First-principles data

When Ga₂Ca₃P₄ (C2/c) is calculated with r²SCAN, the ΔEf is -1.1 eV/atom.

We ran r²SCAN on half-Heusler CoHfSb (treated as non-magnetic) and found that its ΔEf is -0.7 eV/atom.

We ran r²SCAN+rVV10 on RuFeNd (Imma) and found that its ΔEf is -0.1 eV/atom.

When NbScSi (P4/nmm) is calculated with r²SCAN, the ΔEf is -0.7 eV/atom.

When HgAu2Se2 (C2/m) is calculated with optB86b-vdW, the ΔEf is 0.0 eV/atom.

When Be₈Cd₈O₁₅Se (C2) is calculated with r²SCANh, the ΔEf is -1.9 eV/atom.

When MnAg₁₈N₆Se₅O₁₈ (P1) is calculated with r²SCAN, the ΔEf is -0.1 eV/atom.

We ran r²SCAN+rVV10 on Pb₄TeCl₆ (Imm2) and found that its ΔEf is -1.2 eV/atom.

When Bi2S3 (R-3m) is calculated with HSE06+D3, the ΔEf is -0.4 eV/atom. In experiments on Bi2S3 (orthorhombic, Pnma), the formation enthalpy is -143.1 kJ/mol (298 K).

We ran HSE on VY₂O₅ (C2/c) and found that its ΔEf is -3.3 eV/atom.

We ran r²SCAN on Fe₂ZrSi₂ (I4/mmm) (treated as non-magnetic) and found that its ΔEf is -0.5 eV/atom.

When BaPd3Au2 (P6/mmm) is calculated with r²SCAN, the ΔEf is -0.5 eV/atom.

We ran r²SCAN on Th3P4-type La₃Se₄ and found that its ΔEf is -2.3 eV/atom. Experimentally, La3Se4 (I-43d) has a formation enthalpy of -1340 kJ/mol (298 K).

When MoBi₆O₁₂ (P1) is calculated with HSE, the ΔEf is -1.3 eV/atom.

When alpha-Bi₂O₅Se is calculated with r²SCAN+rVV10, the ΔEf is -1.3 eV/atom. As measured, it has a formation enthalpy of -959.49 kJ/mol (298.15 K, determinations scatter widely, none recommended, calorimetry).

When KC₃O₄N₃ (C2/m) is calculated with r²SCAN, the ΔEf is -0.3 eV/atom.

We ran r²SCAN on Sc₂₃Ba₂₄SbO₆₀ (Pm) and found that its ΔEf is -3.4 eV/atom.

When CoGa2O4 (Fd-3m) is calculated with r²SCANh, the ΔEf is -2.0 eV/atom.

We ran r²SCAN+rVV10 on Ag8In7ZrTe8Se8 (C2) and found that its ΔEf is -0.4 eV/atom.

We ran r²SCAN on Al₂Ba₅Si₂ (Immm) (treated as non-magnetic) and found that its ΔEf is -0.3 eV/atom.

When VO₅As (P2₁/c) is calculated with r²SCAN, the ΔEf is -1.9 eV/atom.

When Nb₂Bi₂PbO₉ (I4/mmm) is calculated with r²SCAN+rVV10, the ΔEf is -2.2 eV/atom.

We ran r²SCAN+rVV10 on Ni₃MgCaB (P6/mmm) and found that its ΔEf is -0.3 eV/atom.

We ran r²SCAN on Pt₉WMg₂ (P4/mmm) and found that its ΔEf is -0.5 eV/atom.

We ran r²SCAN on GdPd2O4 (I41/a) and found that its ΔEf is -1.8 eV/atom.

We ran r²SCAN on SrCa3Mg4Si8O24 (P2) and found that its ΔEf is -3.2 eV/atom.

We ran r²SCAN+rVV10 on Pd8RhSe15 (P1) and found that its ΔEf is -0.2 eV/atom.

When Mo₄Ti (R-3m) is calculated with r²SCAN, the ΔEf is -0.1 eV/atom.

When Cd₄Te₃Se (Pmm2) is calculated with r²SCAN+rVV10, the ΔEf is -0.6 eV/atom.

When AuBiS₂ (P2₁/m) is calculated with r²SCAN+rVV10, the ΔEf is -0.2 eV/atom.

When Zn₆Mg₅ (P3m1) is calculated with r²SCAN, the ΔEf is -0.1 eV/atom.

When Na2CuP (Cmcm) is calculated with r²SCAN+rVV10, the ΔEf is -0.4 eV/atom.